Calculated properties

[SevenNet-l3i5 (machine-learned potential)] ScInSiGeO7 [C2], ordering with C2 symmetry, 100% of pairs unlike: shear modulus (Hill average) = 53.53 GPa, Young's modulus (Hill average) = 142.3 GPa, highest zone-centre vibration of the computed cell = 1029 cm⁻¹, energy relative to the P1 order = 0.268 meV/atom, Poisson's ratio (Hill average) = 0.329, longitudinal speed of sound in a polycrystal = 6.870 km/s
[SevenNet-l3i5 (machine-learned potential)] In6P3As2Sb [P-4m2]: shear modulus (Hill average) = 24.34 GPa, Young's modulus (Hill average) = 62.47 GPa, elastic constant C11 = 81.25 GPa, elastic constant C12 = 24.64 GPa, elastic constant C13 = 35.82 GPa, elastic constant C33 = 77.10 GPa
[MEAM (force field)] Ni5Pd3 [I4/mmm]: shear modulus (Hill average) = 71.45 GPa, Young's modulus (Hill average) = 190.2 GPa, elastic constant C11 = 303.1 GPa, elastic constant C12 = 105.1 GPa, elastic constant C13 = 156.8 GPa, elastic constant C33 = 240.9 GPa
[GFN1-xTB (tight binding)] ordered In0.2Ga0.8As [R3m]: shear modulus (Hill average) = 25.71 GPa, Young's modulus (Hill average) = 67.22 GPa, elastic constant C11 = 95.52 GPa, elastic constant C12 = 40.42 GPa, elastic constant C13 = 35.86 GPa, elastic constant C33 = 107.9 GPa
[PET-OMAD-S (machine-learned potential)] TaTi3Si3Ge [Pm]: shear modulus (Hill average) = 94.33 GPa, Young's modulus (Hill average) = 234.4 GPa, Poisson's ratio (Hill average) = 0.243, longitudinal speed of sound in a polycrystal = 6.423 km/s, transverse speed of sound in a polycrystal = 3.744 km/s, elastic Debye temperature = 503.0 K
[MACE-MPA-0+D3(BJ) (machine-learned potential)] ordered GaTe0.5Se0.5 [P-3m1]: shear modulus (Hill average) = 19.19 GPa, Young's modulus (Hill average) = 47.96 GPa, elastic constant C11 = 71.11 GPa, elastic constant C12 = 21.24 GPa, elastic constant C13 = 14.78 GPa, elastic constant C33 = 49.51 GPa
[DFT (LDA)] Cs3HBr2 [P-6m2]: shear modulus (Hill average) = 5.04 GPa, Young's modulus (Hill average) = 13.59 GPa, elastic constant C11 = 17.06 GPa, elastic constant C12 = 11.53 GPa, elastic constant C13 = 11.78 GPa
[PW91] MgSnN2 [R3m]: shear modulus (Hill average) = 52.36 GPa, Young's modulus (Hill average) = 135.0 GPa, elastic constant C11 = 198.5 GPa, elastic constant C12 = 68.33 GPa, elastic constant C13 = 52.56 GPa, elastic constant C33 = 214.8 GPa
[PET-OMat-S (machine-learned potential)] Al3Sb2P [I-4m2]: shear modulus (Hill average) = 32.45 GPa, Young's modulus (Hill average) = 81.75 GPa, elastic constant C11 = 107.7 GPa, elastic constant C12 = 22.39 GPa, elastic constant C13 = 41.14 GPa, elastic constant C33 = 85.27 GPa
[DFT-PBE] zinc-blende ZnSe [F-43m]: shear modulus (Hill average) = 27.04 GPa, Young's modulus (Hill average) = 69.99 GPa, elastic constant C11 = 79.49 GPa, elastic constant C12 = 45.28 GPa, elastic constant C44 = 36.76 GPa [expt.: shear modulus = 29.1 GPa, Young's modulus = 67 GPa (zincblende), C11 = 80.96 GPa (cubic, single crystal, 298 K, constant E), C12 = 50.7 GPa (cubic), C44 = 44.1 GPa (cubic ZnS structure)]
[MACE-MPA-0 (machine-learned potential)] NiPd [P-6m2]: shear modulus (Hill average) = 65.06 GPa, Young's modulus (Hill average) = 172.9 GPa, elastic constant C11 = 259.6 GPa, elastic constant C12 = 137.5 GPa, elastic constant C13 = 105.2 GPa, elastic constant C33 = 301.9 GPa
[PET-OMat-S (machine-learned potential)] CoNi3Si2 [P-3m1]: shear modulus (Hill average) = 63.51 GPa, Young's modulus (Hill average) = 173.2 GPa, elastic constant C11 = 344.4 GPa, elastic constant C12 = 223.3 GPa, elastic constant C13 = 111.1 GPa, elastic constant C33 = 340.8 GPa
[PET-OMat-S+D3(BJ) (machine-learned potential)] ordered GaP0.5As0.5 [Pmn2_1], lattice fixed to that of In2PAs: shear modulus (Hill average) = 32.77 GPa, Young's modulus (Hill average) = 62.95 GPa, Poisson's ratio (Hill average) = -0.040, longitudinal speed of sound in a polycrystal = 4.093 km/s, transverse speed of sound in a polycrystal = 2.949 km/s, elastic Debye temperature = 316.3 K
[PET-OMAD-S (machine-learned potential)] InBiTe [P3m1]: shear modulus (Hill average) = 5.17 GPa, Young's modulus (Hill average) = 14.88 GPa, elastic constant C11 = 47.15 GPa, elastic constant C12 = 36.86 GPa, elastic constant C13 = 36.87 GPa, elastic constant C33 = 58.66 GPa
[PET-OMat-S (machine-learned potential)] hexagonal NbB2: shear modulus (Hill average) = 203.0 GPa, Young's modulus (Hill average) = 484.3 GPa, elastic constant C11 = 563.9 GPa, elastic constant C12 = 87.63 GPa, elastic constant C13 = 165.8 GPa, elastic constant C33 = 407.5 GPa [expt.: Young's modulus = 637 GPa (298 K)]
[DFT-PBE] B20 RuSi: shear modulus (Hill average) = 100.6 GPa, Young's modulus (Hill average) = 259.9 GPa, elastic constant C11 = 294.1 GPa, elastic constant C12 = 164.8 GPa, elastic constant C44 = 135.3 GPa
[DFT-PBEsol] LiMnAs [P4/nmm]: shear modulus (Hill average) = 32.86 GPa, Young's modulus (Hill average) = 79.27 GPa, largest spin moment on one atom = 2.931 μB, Poisson's ratio (Hill average) = 0.206, longitudinal speed of sound in a polycrystal = 4.262 km/s, transverse speed of sound in a polycrystal = 2.593 km/s [expt.: ordered moment = 3.72 μB (for Mn, at 1.6 K, by neutron diffraction, on a powder)]
[SevenNet-0 (machine-learned potential)] Mo6PtAl [P-4m2]: shear modulus (Hill average) = 79.13 GPa, Young's modulus (Hill average) = 214.8 GPa, elastic constant C11 = 447.9 GPa, elastic constant C12 = 158.5 GPa, elastic constant C13 = 153.0 GPa, elastic constant C33 = 435.8 GPa
[MACE-MPA-0 (machine-learned potential)] AlNbO4 [Pmn2_1]: shear modulus (Hill average) = 41.83 GPa, Young's modulus (Hill average) = 112.7 GPa, Poisson's ratio (Hill average) = 0.347, longitudinal speed of sound in a polycrystal = 6.944 km/s, transverse speed of sound in a polycrystal = 3.364 km/s, elastic Debye temperature = 469.6 K
[MACE-MPA-0 (machine-learned potential)] ordered Ba0.5Sr0.5NbO3 [Fm-3m]: shear modulus (Hill average) = 72.61 GPa, Young's modulus (Hill average) = 189.6 GPa, elastic constant C11 = 308.6 GPa, elastic constant C12 = 89.48 GPa, elastic constant C44 = 54.82 GPa, Poisson's ratio (Hill average) = 0.306
[r2SCAN+rVV10] ordered Sn0.5Si0.5C [P-6m2]: shear modulus (Hill average) = 38.62 GPa, Young's modulus (Hill average) = 99.73 GPa, elastic constant C11 = 384.4 GPa, elastic constant C12 = 181.7 GPa, elastic constant C13 = 7.41 GPa
[MACE-MPA-0 (machine-learned potential)] Ta2Nb4C3 [C2/m], C2/m order with 50% unlike pairs: shear modulus (Hill average) = 98.78 GPa, Young's modulus (Hill average) = 262.1 GPa, Poisson's ratio (Hill average) = 0.327, longitudinal speed of sound in a polycrystal = 6.146 km/s, transverse speed of sound in a polycrystal = 3.119 km/s, elastic Debye temperature = 432.0 K
[SevenNet-0 (machine-learned potential)] Mo2Rh2Cu [I4mm]: shear modulus (Hill average) = 46.32 GPa, Young's modulus (Hill average) = 129.6 GPa, elastic constant C11 = 348.6 GPa, elastic constant C12 = 121.5 GPa, elastic constant C13 = 181.8 GPa, elastic constant C33 = 262.2 GPa
[PET-OMat-S (machine-learned potential)] MgCd3Zn3Se7 [R3m]: shear modulus (Hill average) = 19.26 GPa, Young's modulus (Hill average) = 50.95 GPa, elastic constant C11 = 76.66 GPa, elastic constant C12 = 33.61 GPa, elastic constant C13 = 30.37 GPa, elastic constant C33 = 89.11 GPa